{"compound": "Mn2GeI6", "system": "neutral V_Mn defect in a sheet, supercell size: 36 atoms", "method": "GGA-PBEsol", "remark": "not the ground state", "work function φ [eV]": 5.52}
{"compound": "Y4AlSiNO8", "space_group": "P21/c", "system": "S substituting for N, 1 in 4", "method": "HSE06 hybrid DFT", "calculated largest spacing between adjacent energy levels near the Fermi level [eV]": 3.141, "calculated energy of the lowest unoccupied state relative to the highest occupied state [eV]": 1.566, "total magnetization of the cell [Bohr magnetons]": 1, "maximum site-projected spin moment [Bohr magnetons]": 0.060, "experimental value": "undoped Y4AlSiNO8 (P21/c): band gap 4.56 eV (powder, 295 K, diffuse reflectance)"}
{"compound": "In5NP3As", "space_group": "R3m, No. 160", "method": "GGA-PBEsol", "GH [GPa]": 29.01, "Hill-averaged Young's modulus [GPa]": 76.35, "C11 [GPa]": 110.1, "C12 [GPa]": 49.59, "C13 [GPa]": 42.89, "C33 [GPa]": 133.1}
{"compound": "LaScGa2", "space_group": "P4/mmm, No. 123", "method": "DFT-LDA", "ΔHf [eV per atom]": -0.62}